Simulation summary

## ordered Sc0.5In0.5N in R3m
r2SCAN+rVV10 results
average electron effective mass: 0.21 mₑ

## CsO3Cl in R3m
WC results
average electron effective mass: 1.40 mₑ

## quartz (SiO2) in P3_121, +2% biaxial strain in the (0001) plane, other dimensions held
mBJ results
average electron effective mass: 0.57 mₑ
measured: SiO2 (amorphous): electron mass 0.5 m_e (film, tunnelling effective mass, thermally grown thin oxide, Fowler-Nordheim tunnelling)

## LaYCu2O4 in P2/m
DFT-PBEsol results
remark: doubtful: it relaxed to a cell whose proportions differ from the given one's by over 8%
average electron effective mass: 0.63 mₑ

## GaP
DFT (LDA) results
remark: doubtful
average electron effective mass: 0.30 mₑ
measured: electron mass 0.35 m_e (298 K)

## ordered In0.5Al0.5N in R3m, -1.5% biaxial strain in the (0001) plane
r2SCAN+rVV10 results
average electron effective mass: 0.16 mₑ

## antifluorite Li2Se, at 6 GPa
r2SCAN+SOC results
average electron effective mass: 0.35 mₑ

## GaBP2 in R3m
DFT (LDA) results
remark: doubtful: the gap is so narrow that the bands may be inverted
average electron effective mass: 0.31 mₑ

## NbFeAs in F-43m
DFT (LDA) results
average electron effective mass: 0.28 mₑ

## cassiterite (SnO2), -1% biaxial strain in the (001) plane
DFT-PBE results
average electron effective mass: 0.17 mₑ
measured: unstrained SnO2 (P42/mnm): electron mass 0.3 m_e (density-of-states)

## 3C-SiC in F-43m
DFT-PBE results
average electron effective mass: 0.29 mₑ
measured: electron mass 0.31 m_e (zincblende)

## Al4SbAs3 in P-43m
DFT (LDA) results
average electron effective mass: 0.17 mₑ

## half-Heusler ScNiSb in F-43m, at 2.5 GPa
DFT-PBEsol results
remark: doubtful: the gap is so narrow that the bands may be inverted
average electron effective mass: 0.79 mₑ

## MgO, at 1.5 GPa
DFT-PBE results
average electron effective mass: 0.34 mₑ

## K2Te in Fm-3m, -1% biaxial strain in the (001) plane
DFT (LDA) results
average electron effective mass: 0.28 mₑ

## B1 NaF
DFT-PBEsol results
average electron effective mass: 0.56 mₑ

## defect chalcopyrite CdAl2Se4 in I-4
PBEsol+D3 results
average electron effective mass: 0.18 mₑ

## rocksalt CaS in Fm-3m
DFT-PBE results
average electron effective mass: 0.41 mₑ

## rutile MgF2 in P4_2/mnm
DFT-PBEsol results
average electron effective mass: 0.52 mₑ

## Rb4Br3F in Pm-3m
revPBE results
average electron effective mass: 0.42 mₑ

## Na2HgO2 in I4/mmm, -1.5% biaxial strain in the (001) plane
DFT-r2SCAN results
average electron effective mass: 0.63 mₑ

## BaCuSF in P4/nmm
DFT-PBEsol results
average electron effective mass: 0.49 mₑ

## half-Heusler TiNiGe in F-43m
DFT-r2SCAN results
average electron effective mass: 0.94 mₑ

## PbF2 in Fm-3m
DFT-PBE results
average electron effective mass: 0.68 mₑ

## InAl2Sb3 in I-4m2
DFT-PBEsol results
average electron effective mass: 0.05 mₑ

## Cs3Bi in Fm-3m
GLLB-SC results
average electron effective mass: 0.20 mₑ

## hexagonal ZnTe in P6_3mc, at 1.5 GPa
DFT (LDA) results
remark: doubtful: the result may have an error that comes from the set-up or the analysis
average electron effective mass: 0.13 mₑ
measured: ZnTe (F-43m) at ambient pressure: electron mass 0.13 m_e

## calcite CaCO3, at 10 GPa
DFT-r2SCAN results
remark: doubtful
average electron effective mass: 1.99 mₑ

## CaPb3Te4 in Pm-3m
DFT-PBEsol results
average electron effective mass: 0.12 mₑ

## HfNiGe in F-43m
DFT-PBE results
average electron effective mass: 0.64 mₑ

## GeSiC2 in P-4m2, -0.5% uniaxial strain along [001]
GFN1-xTB (tight binding) results
average electron effective mass: 0.38 mₑ

## Cs2AgSbCl6 double perovskite, +3.6% biaxial strain in the (111) plane
GLLB-SC results
average electron effective mass: 0.36 mₑ